DFT results

X2-scandium oxyorthosilicate by GGA-PBEsol → volume per atom 11.6 Å³/atom
wolframite-type magnesium tungstate (space group No. 13) by PET-OMAD-S+D3(BJ) (machine-learned potential) → volume per atom 10.8 Å³/atom; vs experimental value: volume = 11.00 Å³/atom (diffraction)
YSc2Al2N5 (space group R3m), -3% biaxial strain in the (0001) plane by SevenNet-0 (machine-learned potential) → volume per atom 10.5 Å³/atom
LaGa2 (space group P6/mmm) by SG4 → volume per atom 23.0 Å³/atom; vs experimental value: volume = 23.72 Å³/atom (293 K, diffraction)
AlB2P3 (space group No. 186) by r2SCAN+D4 → volume per atom 14.2 Å³/atom
CdHgZn6Te8 (space group No. 8), -3% uniaxial strain parallel to [010] by GGA-PBEsol → volume per atom 29.1 Å³/atom
Cr5Ga2C3 (space group No. 166) by PET-OMat-S (machine-learned potential) → volume per atom 10.7 Å³/atom
Ag15P4S16Cl3 (space group I-43d), -1.5% biaxial strain in the (110) plane by PET-OMAD-S (machine-learned potential) (remark: doubtful: the cells may differ in a second way, such as a distortion that only some of them made, so their differences needn't come from the stated change) → volume per atom 20.6 Å³/atom; vs experimental value: unstrained Ag15P4S16Cl3 (I-43d): volume = 21.49 Å³/atom (diffraction)
Pb3CdSe4 (space group No. 139), at 6 GPa by r²SCAN → volume per atom 25.5 Å³/atom
SrCuO2 (space group Cmcm), -2.4% uniaxial strain along [001] by WC → volume per atom 14.0 Å³/atom
Ag4InGa5 (space group No. 8) by GGA-PBEsol → volume per atom 18.9 Å³/atom
lead zirconate (space group No. 99) by r²SCAN → volume per atom 14.6 Å³/atom; vs experimental value: PbZrO3 (Pbam): volume = 14.27 Å³/atom (100 K, diffraction)
SrGaBi2 (space group P4/mmm) by TM → volume per atom 28.5 Å³/atom
CaNb2S6 (space group C2/m) by GGA-PBEsol → volume per atom 23.7 Å³/atom
Lu3Sc3Al2N (space group No. 42) by PET-MAD-S 1.6 (machine-learned potential) → volume per atom 20.7 Å³/atom
Ga2AsBi (space group No. 122), at 4.5 GPa by PET-OMAD-S (machine-learned potential) → volume per atom 24.8 Å³/atom
NiTa2Se6 (space group No. 12), at 1 GPa by rVV10 → volume per atom 22.0 Å³/atom
K2N2Cl (space group C2/m), +0.75% uniaxial strain along [100] by GGA-PBEsol → volume per atom 23.1 Å³/atom
SrMgAg2In2 (space group P-3m1) by PET-OMat-S (machine-learned potential) → volume per atom 25.5 Å³/atom
AgAlSiO4 (space group I-4) by HSEsol → volume per atom 13.3 Å³/atom
Mg2MnPN4 (space group No. 42) by GGA-PBEsol → volume per atom 11.0 Å³/atom
Sr2CoZnO2Se2 (space group No. 156) by r²SCAN → volume per atom 20.5 Å³/atom
Y2AsPO6 (space group No. 160) by r²SCAN → volume per atom 17.1 Å³/atom
Li2Si3O7 (space group Pbcm), -1.6% uniaxial strain along [100] by r2SCAN+rVV10 → volume per atom 11.7 Å³/atom; vs experimental value: unstrained Li2Si3O7 (Pbcm): volume = 11.95 Å³/atom (298 K, diffraction)
MgHg2Zn3Te6 (space group No. 25), at 2 GPa by GGA-PBEsol → volume per atom 29.7 Å³/atom
BaSrMg2Si2 (space group P4mm) by GGA-PBEsol → volume per atom 26.3 Å³/atom
Pr2ZnSi (space group No. 123) by HSE → volume per atom 24.3 Å³/atom
C4H12F4O2Se2Sn2 (space group No. 2), -1.2% uniaxial strain parallel to [100] by r2SCAN+D3(BJ)-ATM → volume per atom 11.8 Å³/atom
B2 MnV by r²SCAN → volume per atom 11.7 Å³/atom; vs experimental value: volume = 12.19 Å³/atom (diffraction)
BaCaCu8P4 (space group No. 12), ε_biax = +0.75% in the (100) plane by r²SCAN → volume per atom 16.5 Å³/atom
hexagonal GST (space group No. 164) by BEEF-vdW → volume per atom 33.0 Å³/atom
C10H12N2 (space group Cc), at 1 GPa by rVV10 (remark: doubtful: the cell isn't fully relaxed) → volume per atom 8.2 Å³/atom; vs experimental value: C10H12N2 (Cc) at ambient pressure: volume = 8.86 Å³/atom (100 K, diffraction)